Within PBE+U, orthorhombic CoO₃RbSr (Cmce, No. 64) is found to have a largest single-site spin moment (m_max) of 2.880 μB.
Within GGA-PBE, tetragonal Co₄Ge₆Li (I4̄2m, No. 121) is found to have a largest single-site spin moment (m_max) of 0.000 μB.
Within r²SCAN, rhombohedral Cr₃Li₄O₈Zn (R3̄m, No. 166) is found to have a largest single-site spin moment (m_max) of 2.680 μB.
cubic Co₃Lu₃Sb₄ (I4̄3d, No. 220) was studied in GGA-PBE, where its largest single-site spin moment (m_max) equals 0.140 μB.
trigonal In₃Ni₂O₁₄V₃ (P31m, No. 157) was studied in r²SCAN, where its largest single-site spin moment (m_max) equals 1.640 μB.
Within PBE+U, monoclinic Eu₃Ga₂P₄ (C2/c, No. 15) is found to have a largest single-site spin moment (m_max) of 6.730 μB. In the lab, it shows an ordered moment of 6.6 μB (single crystal, for Eu, saturation magnetization below 15 K).
monoclinic Cl₂CuFV (C2/m, No. 12) was studied in HSE, where its largest single-site spin moment (m_max) equals 2.646 μB.
monoclinic MnO₇SrV₂ (P2₁, No. 4) was studied in PBE+U, where its largest single-site spin moment (m_max) equals 3.860 μB.